Simulation summary

monoclinic SnGe3Si2N8 in Pm, (001)-plane biaxial strain: +0.5%; PBE+D3(BJ); mean electron effective mass: 0.30 electron masses
cubic dicalcium germanide; LDA; bulk modulus: 40 GPa
V3Ga2N in P4132; PBEsol; formation energy: -0.7 eV per atom
tetragonal lanthanum bismuth gallium oxide (LaBiGa2O6) in I-42m, in the unit cell of LaBiAl2O6; PBE; computed smallest direct gap: 2.718 eV
rhombohedral lithium bismuth niobium oxide (Li2BiNbO6) in R3; PBE0@PBE; computed smallest direct gap: 3.973 eV
CrTiN2 in P63/mmc; r2SCAN (remark: doubtful: it includes the strain energy of another functional's geometry); formation energy: -1.2 eV per atom
Pt in Fm-3m; LDA; volume: 15 Å³ per atom [expt.: volume = 15.09 Å³/atom (diffraction)]
monoclinic ZrS3 (zirconium trisulfide) in P21/m, (001)-plane biaxial strain: +2%; rVV10; lowest optical phonon at the zone centre (negative if imaginary): 75.35 cm⁻¹
orthorhombic tantalum nickel silicide (TaNiSi4) in F222; WC (remark: doubtful: it includes the strain energy of another functional's geometry); formation energy: -0.1 eV per atom
trigonal niobium ruthenium aluminum carbide (Nb4RuAlC2) in P-3m1; r2SCAN; density of states within about 0.4 eV of the Fermi level: 0.475 states/eV per atom
wurtzite GaAs in P63mc, +1.5% biaxial strain in the (0001) plane, other dimensions held; GW (G₀W₀@PBE); computed smallest direct gap: 0.975 eV [expt.: unstrained GaAs (F-43m): band gap = 1.35 eV (direct)]
rhombohedral InGaZnO4 (IGZO) in R3m, (0001)-plane biaxial strain: +1.5%; PBE; mean electron effective mass: 0.18 electron masses [expt.: unstrained InGaZnO4 (amorphous): electron mass = 0.34 m_e]